[HSE] Tl2MgNp3O12 [C2/m]: computed direct gap Eg^dir = 2.60 eV
[HSE] CsFO3U [P21/m, no. 11]: computed direct gap Eg^dir = 4.07 eV, computed Eg^SOC = 3.52 eV, computed direct gap Eg,dir with spin-orbit coupling included = 3.60 eV
[HSE] BaO3V [Cm, no. 8]: computed direct gap Eg^dir = 1.34 eV
[HSE] GeS [Fddd, no. 70]: computed direct gap Eg^dir = 1.34 eV, computed Eg^SOC = 1.18 eV [measured: GeS (Pnma): smallest direct gap = 1.7 eV (single crystal, 20 K, photoreflectance); GeS (orthorhombic): band gap = 1.6 eV (indirect)]